TaWSSe3 in P-3m1, at 6 GPa by r2SCAN+D3(BJ) => N(E) within ~0.4 eV of E_F 0.320 states/eV per atom
hexagonal Mg2Lu2O5 in P6_3/mmc, #194 by MACE-MPA-0 (machine-learned potential) (remark: without LO-TO splitting) => highest phonon wavenumber at q = 0 (without LO–TO splitting) 635 1/cm
rhombohedral silver gallium sulfide in R3m, #160, at the lattice parameters of AgAlS2 by HSE => ⟨d_NN⟩ 2.416 Å, ⟨d_NN⟩ (Ga site, 6-fold coordination) 2.438 Å
monoclinic W3ReO12 in Cm, #8 by PET-OMAD-S (machine-learned potential) => atomic volume 13.7 Å³ per atom
hexagonal Ni3Co in P6_3/mmc, #194, (0001) in-plane biaxial strain of +2.4%, no out-of-plane cell relaxation by GGA-PBEsol => magnetization M 0.93 μB/atom [expt.: unstrained Co0.25Ni0.75 (alloy, Fm-3m): saturation moment per atom 0.89 μB]
Mg2Pd5P2 in P4/mmm by r²SCAN => cell parameter a 4.055 Å, lattice constant c 8.376 Å, D_calc 7.750 g/cm³, ⟨d_NN⟩ 2.467 Å
cubic CsKUBr6 in F-43m, #216 by GGA-PBEsol => atomic volume 35.8 Å³ per atom
cubic NiLiAs in F-43m, #216 by PET-OMat-S (machine-learned potential) (remark: without LO-TO splitting) => highest phonon wavenumber at q = 0 (without LO–TO splitting) 383 1/cm
BaSrMnVO6 in F-43m by optB88-vdW => magnetization M 0.21 μB/atom
orthorhombic CH3SiNO in Pnma, #62 by r2SCAN+D3(BJ) (remark: doubtful) => unit cell dimension b 6.270 Å, lattice constant c 6.932 Å [expt.: a = 7.96, b = 6.52, c = 7.1 Å (single crystal, 138 K, single-crystal X-ray diffraction, on the paper's own axes)]
Bi2O2Te in I4/mmm, +2.4% biaxial strain in the (100) plane by r²SCAN => calculated band gap 0.00 eV
tetragonal Rb3NbO4 in I-42m, #121, under biaxial strain of +3% in the (100) plane by evGW0@r2SCAN => calculated smallest direct gap 5.275 eV